Computed values

1. Ca2PdGa3 intermetallic (Fmmm, no. 69): vdW-DF-C09 electronic density of states near the Fermi level (within about 0.4 eV) 0.504 states/eV per atom
2. PtPdSe2O6 (P-1, no. 2), ε_[001] = -1%, uniaxial: r²SCAN+rVV10 a-axis lattice constant 3.949 Å, cell length b 5.770 Å, lattice constant c 6.564 Å, density 6.174 g cm⁻³, avg. NN distance rNN 1.788 Å, shortest Pd nearest-neighbour distance 2.016 Å
3. yttrium lutetium gallium oxide Y6LuGaO (F-43m, no. 216): GGA-PBEsol V/N 25.0 Å^3/atom
4. Mn2Co2Al7 intermetallic (C2/m, no. 12), +2% (001) biaxial strain: r²SCAN calculated Eg 0.00 eV
5. ScAgO2 (P3m1): HSE06 calculated Eg 3.16 eV; vs measured: ScAgO2 (R-3m): optical gap 3.8 eV (powder, diffuse reflectance)
6. zirconium nitride Zr4N (Pm-3m, no. 221): WC electronic density of states near the Fermi level (within about 0.2 eV) 0.792 states/eV per atom
7. Fe6GaAl5 intermetallic (Cmmm, no. 65), AFM, alternating (001) planes: r²SCAN total magnetic moment per atom 0.00 Bohr magnetons per atom
8. Li5PO5 (C2/m, no. 12): GGA-PBEsol calculated Eg 3.86 eV
9. ZnTi4In5 intermetallic (P4/mmm, no. 123): HSE06 V/N 19.2 Å^3/atom
10. Eu2MgZnAl6 intermetallic (C222, no. 21), -1.5% (100) biaxial strain: GGA-PBEsol V/N 20.3 Å^3/atom
11. Zr7HfC4As (R3m, no. 160): r²SCAN density 6.785 g cm⁻³, avg. NN distance rNN 2.312 Å, a-axis lattice constant 6.755 Å, lattice constant c 17.47 Å, avg. NN distance at the As site (6 neighbors) 2.597 Å
12. Hf4Ru5Li (P4/mmm), on the lattice of Hf4Ru5Zn: vdW-DF3-opt1 (remark: doubtful: the average over energy may be far from the value at the Fermi level itself, and can even change the other way) electronic density of states near the Fermi level (within about 0.2 eV) 0.624 states/eV per atom
13. zinc vanadium manganese oxide Zn2V3MnO8 (R-3m, no. 166), -0.75% (0001) biaxial strain: GGA-PBEsol electronic density of states near the Fermi level (within about 0.4 eV) 0.592 states/eV per atom, spin polarization ratio near the Fermi energy 59.60 %, highest spin moment of any atom 3.723 Bohr magnetons, strain energy 0.990 meV atom⁻¹, mean in-plane normal stress in the tension-positive convention -1.931 GPa
14. Mo2IrCo2Pt3 intermetallic (Pmm2, no. 25): HSE06 ΔHf -0.33 eV/atom
15. calcium copper oxide CaCuO2 (P21/m, no. 11): HSE06 calculated Eg 0.00 eV; vs measured: CaCuO2 (P4/mmm): band gap 1.5 eV
16. orthorhombic AlKO2, -0.8% (001) biaxial strain: DD-r²SCANH calculated Eg 8.26 eV
17. rhombohedral KNbO3 (R3m), -4.5% biaxial strain in the (11-20) plane: r²SCAN (remark: doubtful) hole effective mass (harmonic mean over directions) 1.444 m_e
18. GaIn3As2Sb2 (Pmm2, no. 25): N12 Hill-averaged shear modulus GH 26.26 GPa, modulus of elasticity (Hill average) 66.71 GPa, Voigt-Reuss-Hill Poisson ratio ν_VRH 0.270, Vickers hardness HV from an empirical formula 3.965 GPa, aggregate compressional wave velocity VP 3.854 km/s, polycrystalline transverse sound velocity 2.163 km/s
19. HfZr2Pt4Bi4 (Ama2): MACE-MPA-0+D3(BJ) (machine-learned potential) bulk modulus K 110 GPa
20. calcium scandium oxide Ca3Sc4O9 (R3, no. 146): r²SCAN ΔHf -3.58 eV/atom
21. NbCo4Ti5 intermetallic (P4/mmm, no. 123), under 6 GPa pressure: GGA-PBEsol V/N 13.0 Å^3/atom
22. BTe (Fmm2), +3.38% shear strain between [010] and [100]: M08-HX (remark: doubtful: the k-points may have missed a band edge, or a crossing of bands) calculated Eg^dir 5.303 eV
23. francium silver copper sulfide FrAg2CuS2 (C2/m, no. 12): HSE06 avg. NN distance at the S site (3 neighbors) 2.311 Å
24. In3PAs2 (Pm, no. 6), 44% unlike-species pairs, Pm ordering: GFN1-xTB (tight binding) Hill-averaged shear modulus GH 14.55 GPa, modulus of elasticity (Hill average) 40.27 GPa, Voigt-Reuss-Hill Poisson ratio ν_VRH 0.383, Vickers hardness HV from an empirical formula 2.197 GPa, aggregate compressional wave velocity VP 3.819 km/s, polycrystalline transverse sound velocity 1.661 km/s